Formula & Symmetry & Case & Functional & Remark & Result & observed \\
\hline
CdZnSn2O6 & R3 & R3 order with 54% unlike pairs & r2SCAN+rVV10 & - & hole conductivity effective mass (directional harmonic mean) 1.300 m0; total energy with respect to the R3 configuration with 46% unlike-atom pairs 44.33 meV per atom & - \\
Mn2FeCo & Immm, no. 71 & - & DFT (PBEsol) & - & maximum first-shell Fe–neighbour separation r_max 2.400 angstrom & - \\
PbSi5Ge6 & C2, no. 5 & - & SevenNet-l3i5 (machine-learned potential) & without LO-TO splitting & highest phonon wavenumber at q = 0 (without LO–TO splitting) 347 1/cm & - \\
Nb & Im-3m & at 16 GPa & DFT (PBEsol) & - & V/N 16.2 A^3/atom & Nb (Im-3m) at ambient pressure: volume 17.98 Å³/atom (diffraction) \\
L10 TiGa & P4/mmm & +2.4% uniaxial strain along [001], other dimensions held & DFT (PBE) & without LO-TO splitting & highest phonon wavenumber at q = 0 (without LO–TO splitting) 242 1/cm & - \\
Sr2ScTe3F & I4mm, no. 107 & at 3 gigapascals & SevenNet-l3i5 (machine-learned potential) & - & V/N 31.1 A^3/atom & - \\
tantala & Cmmm, no. 65 & +2% biaxial strain parallel to (100) & HSE06@PBE & - & calculated electronic band gap 3.92 eV & unstrained Ta2O5 (phase not stated): band gap 4.2 eV (300 K) \\
SnPBr & P3m1, no. 156 & - & DFT (LDA) & doubtful: it includes the strain energy of another functional's geometry & E_form -0.28 eV/atom & - \\
HfTi3Si4 & Pmmm, no. 47 & -0.5% biaxial strain parallel to (010) & PET-MAD-S 1.6 (machine-learned potential) & - & strain energy 0.479 meV per atom; mean in-plane normal stress in the tension-positive convention -1.013 GPa & - \\
InGa3SeS3 & P3m1 & - & PBE+D3(BJ) & - & V/N 23.4 A^3/atom & - \\
full-Heusler FeCo2In & - & +3% biaxial strain parallel to (001) & DFT (PBEsol) & - & V/N 13.0 A^3/atom & unstrained FeCo2In (Fm-3m): volume 11.67 Å³/atom (diffraction) \\
sodium niobium oxide & Amm2, no. 38 & uniaxial [010] strain of -3% & DFT (PBEsol) & - & V/N 12.2 A^3/atom & unstrained NaNbO3 (Pbcm): volume 11.88 Å³/atom (diffraction) \\
HgIn2As2Br2 & C2, no. 5 & - & HSE06@PBE & - & calculated electronic band gap 1.79 eV & - \\
BeSiN2 & P-6m2 & - & PET-OMat-S (machine-learned potential) & - & V/N 9.7 A^3/atom & BeSiN2 (Pna21): volume 8.36 Å³/atom (diffraction) \\
CuBiC2O6 & R-3, no. 148 & - & DFT (PBEsol) & - & lattice parameter along the a axis 4.937 angstrom; cell length c 16.20 angstrom; mass density 5.720 g cm⁻³; ⟨dNN⟩ 1.497 angstrom & - \\
NaLaSn2O6 & I-42m, no. 121 & - & DFT (PBE) & doubtful & hole conductivity effective mass (directional harmonic mean) 1.561 m0 & - \\
SrCaC2O6 & Pmc21, no. 26 & +2.25% equibiaxial strain in (001), other strain components zero & DFT (PBE) & - & strain energy 5.386 meV per atom; mean in-plane normal stress in the tension-positive convention 3.270 GPa & - \\
Pb2SeS & P4/mmm, no. 123 & - & r2SCAN+rVV10 & - & V/N 27.5 A^3/atom & - \\
W2Mo2S7Se & Pm, no. 6 & -1% biaxial strain parallel to (001) & PBE+D3(BJ) & - & maximum first-shell Se–neighbour separation r_max 2.519 angstrom; relative change in the (001) interplanar spacing 0.538 % & - \\
GaAl2PAs2 & P3m1 & +1.5% biaxial strain in the (0001) plane & GW (G0W0 from PBE) & - & calculated Eg^dir 1.504 eV & - \\
θ-CuGa2 & - & -2.25% equibiaxial strain in (001), other strain components zero & vdW-DF-cx & - & near-Fermi-level density of states (DOS, window half-width ≈ 0.2 eV) 0.252 states/eV per atom; ⟨vF⟩ 11.21 10⁵ m/s; strain energy 10.26 meV per atom; mean in-plane normal stress in the tension-positive convention -4.824 GPa & - \\
HfZrSe4 & I-4m2, no. 119 & uniaxial [001] strain of -1.5% & DFT (PBEsol) & - & calculated electronic band gap 0.00 eV & - \\
Co3NiSi4 & R3 & -3% biaxial strain in the (0001) plane & DFT (PBE) & - & near-Fermi-level density of states (DOS, window half-width ≈ 0.2 eV) 0.413 states/eV per atom; mean in-plane normal stress in the tension-positive convention -13.13 GPa & - \\
ZnSn2GeO4 & Cm, no. 8 & -1.2% biaxial strain parallel to (100) & rSCAN & - & calculated electronic band gap 1.56 eV & - \\
SnGeO4 & Cmmm & - & hybrid DFT (HSE06) & - & calculated electronic band gap 2.83 eV & - \\
Ga4PSb3 & Cm, no. 8 & - & DFT (PBEsol) & - & lattice parameter along the a axis 15.60 angstrom; b lattice parameter 4.192 angstrom; cell length c 7.258 angstrom; mass density 5.332 g cm⁻³; ⟨dNN⟩ 2.508 angstrom; cell angle beta (conventional cell) 117.6 ° & - \\
zinc-blende gallium antimonide & F-43m, no. 216 & +2% biaxial strain parallel to (001) & PET-MAD-S 1.6+D3(BJ) (machine-learned potential) & - & V/N 29.0 A^3/atom & - \\
BaPbTi2O6 & Amm2, no. 38 & - & DFT (PBE) & - & calculated Eg^dir 2.783 eV & - \\
Al4MgZnO8 & F-43m, no. 216 & -1% biaxial strain parallel to (111) & DFT (PBE) & - & V/N 9.6 A^3/atom & - \\
ZnIn2GeO6 & P-6m2, no. 187 & - & DFT (r2SCAN) & - & V/N 11.9 A^3/atom & - \\
C3Si7 & Imm2 & - & SevenNet-0 (machine-learned potential) & - & V/N 13.5 A^3/atom & - \\
PbAl2HfO6 & P4/mmm, no. 123 & - & DFT (PBE) & - & hole conductivity effective mass (directional harmonic mean) 0.449 m0 & - \\